Simulation summary

* CuAu₇ (Fm3̄m): EAM (force field) modulus of rigidity (Hill average) 32.50 GPa, VRH Young's modulus 91.50 GPa, C11 188.5 GPa, C12 153.9 GPa, C44 49.50 GPa, VRH Poisson's ratio 0.408
* L12 Ni₃Cr, +2% uniaxial strain along [001], other dimensions held: MEAM (force field) (remark: without LO-TO splitting) maximum zone-center phonon frequency (no LO-TO splitting) 266 1/cm
* LiNi2Si (Fm-3m): AM05 lowest zone-centre optic mode frequency (negative when imaginary) 204.3 1/cm
* Na2YAsO4 (P2/m): HSE06 ΔE_f -1.95 eV atom⁻¹
* SnPb₃S₄ (C2/m), -0.75% biaxial strain in the (001) plane: PBEsol (remark: without LO-TO splitting) maximum zone-center phonon frequency (no LO-TO splitting) 234 1/cm
* RuW₃ (Pm3̄n): r²SCAN ΔE_f 0.11 eV atom⁻¹
* TlK4CuO2S (P4/mmm): r²SCAN computed lowest direct band-gap energy E_dir 1.619 eV
* Mn2Co3Tl (Cmmm): PET-OMat-S (machine-learned potential) (remark: without LO-TO splitting) maximum zone-center phonon frequency (no LO-TO splitting) 276 1/cm
* TbOF (P4/nmm), on the lattice of ErOF: HLE17 electronic DOS in a window of about ±0.2 eV centered on the Fermi energy 1.690 states/eV per atom, spin polarisation near the Fermi level -100 %, largest atomic spin magnetic moment 5.643 Bohr magnetons
* BaCu3O4 (Cmmm), +3% biaxial strain in the (010) plane: r²SCAN largest atomic spin magnetic moment 0.567 Bohr magnetons, E_strain 14.23 meV atom⁻¹, average in-plane stress (σ_xx + σ_yy)/2 (tensile > 0) 4.881 GPa
* Pb2SeTe (Pmm2): SCAN V/N 32.2 Å^3/atom
* Ag₂Na₂Cl₃Br (P4/mmm): AM05 mean high-frequency relative permittivity 3.974, isotropically averaged refractive index n(λ → ∞) 1.994
* InNiSb (F-43m): vdW-DF3-opt2 V/N 20.3 Å^3/atom
* PdWTiHf (P4mm): MS2 (remark: doubtful: it includes the strain energy of another functional's geometry) ΔE_f -0.34 eV atom⁻¹
* CuAuSb (F4̄3m): PBEsol computed band gap E_g 0.00 eV
* SnCaS₂ (P4/mmm), +3% biaxial strain in the (001) plane, other dimensions held: PBEsol E_strain 18.62 meV atom⁻¹, average in-plane stress (σ_xx + σ_yy)/2 (tensile > 0) 4.053 GPa
* CoPtH6 (R-3): HSE06 (remark: without LO-TO splitting) maximum zone-center phonon frequency (no LO-TO splitting) 2103 1/cm
* BaZrP2 (R-3m): HSE06 electronic DOS in a window of about ±0.2 eV centered on the Fermi energy 0.100 states/eV per atom
* AsSb₃Se₂Te₄ (R3m): r2SCAN+D3(BJ) (remark: doubtful: the gap is so narrow that the bands may be inverted) hole effective mass m_h* harmonically averaged over directions 0.170 m₀
* ZnLaCsTe₃ (Cmcm): SevenNet-l3i5 (machine-learned potential) V/N 40.4 Å^3/atom; vs experimental value: volume = 37.97 Å³/atom (153 K, diffraction)
* Pb₂AuNi (P3̄m1), -1.2% biaxial strain in the (10-10) plane: PET-MAD-S 1.6 (machine-learned potential) (remark: without LO-TO splitting) maximum zone-center phonon frequency (no LO-TO splitting) 208 1/cm
* thortveitite (Sc2Si2O7) (C2/m), +0.5% uniaxial strain along [001]: optB86b-vdW V/N 11.6 Å^3/atom; vs experimental value: unstrained Sc2Si2O7 (C2/m): volume = 11.47 Å³/atom (diffraction)
* In4AsN2P (Cm): r²SCAN computed band gap E_g 0.00 eV
* cadmium pyrovanadate (C2/m): PBEsol K_0 93 GPa